Calculated properties

* RuSe4 (C2/m): PET-OMat-S (machine-learned potential) V/N 21.5 Å³/atom
* N (Immm, #71), under an applied pressure of 1.5 GPa: vdW-DF-cx theoretical bandgap energy 6.47 eV [experimental value: N2 (Pa-3): optical gap = 8.5 eV (film, 6 K, VUV absorption)]
* Rh<sub>2</sub>CuGe (Fm-3m, #225): PBEsol+DMFT theoretical bandgap energy 0.00 eV
* Ta<sub>2</sub>VO<sub>6</sub> (P4<sub>2</sub>/mnm, #136), under biaxial strain of -1% in the (100) plane: MACE-MPA-0 (machine-learned potential) (remark: not the ground state) V/N 11.9 Å³/atom [experimental value: unstrained Ta2VO6 (P42/mnm): volume = 11.05 Å³/atom (diffraction)]
* ThZrTiO<sub>6</sub> (Cm, #8), ε = +1.6% along [100], all other strain components zero: MACE-MPA-0 (machine-learned potential) elastic strain energy 2.425 meV per atom, uniaxial tensile stress (negative in compression) 3.360 GPa
* FeNb<sub>2</sub>S<sub>6</sub> (Cm, #8), uniaxial strain ε = -1.6% along [010]: rVV10 V/N 18.6 Å³/atom
* TiV<sub>2</sub>MoO<sub>6</sub> (R3, #146): MACE-MPA-0 (machine-learned potential) (remark: doubtful: it relaxed to a cell whose proportions differ from the given one's by over 8%) Hill shear modulus 63.01 GPa, Young's modulus (Voigt–Reuss–Hill average) 169.8 GPa, elastic tensor component C<sub>11</sub> 270.1 GPa, elastic tensor component C<sub>12</sub> 150.7 GPa, elastic tensor component C<sub>13</sub> 155.5 GPa, elastic tensor component C<sub>33</sub> 216.2 GPa
* Zr<sub>3</sub>Ru<sub>2</sub>Si<sub>4</sub> (C2/m, #12): r²SCAN-L V/N 16.5 Å³/atom
* Mn<sub>4</sub>FeRu<sub>3</sub>Ni<sub>4</sub>Ga<sub>4</sub> (P-43m, #215): r²SCAN+rVV10 density of states within about 0.4 eV of the Fermi energy 0.516 states/eV per atom, spin polarisation near the Fermi level 62.53 %, highest spin moment of any atom 3.425 μB
* OsGa2 (Fddd): SOGGA11-X V/N 14.1 Å³/atom
* BeNi2Si (P4/mmm): PET-OMat-S (machine-learned potential) (remark: without LO-TO splitting) highest-frequency Γ mode without LO–TO splitting 425 cm^-1
* Cu2ZnSnS2Se2 (Fmm2): DFT (r2SCAN) compression modulus 70 GPa